orthorhombic antimony trioxide [Pnma, #62] / HSE / computed least direct gap 4.03 eV; vs lab value: Sb2O3 (Pccn): band gap 3.32 eV (powder, UV-Vis diffuse reflectance)
tetragonal sodium lanthanum oxide [I41/amd, #141] / HSE / computed least direct gap 4.63 eV
trigonal yttrium oxysulfide / HSE / computed least direct gap 4.39 eV
rhombohedral La2GeI2 [R-3m, #166] / HSE / computed least direct gap 0.76 eV
trigonal SnCl3 [P312, #149] / HSE / computed least direct gap 1.97 eV
rhombohedral Mn2SbI [R-3m, #166] / HSE / computed least direct gap 1.70 eV
InTeCl [P3m1] / HSE06+D3 / computed least direct gap 2.55 eV / density 4.50 g/cm³ / energy above competing phases 60 meV/atom
orthorhombic GaSiAsP2 [Pnma, #62] / r²SCAN / computed least direct gap 0.86 eV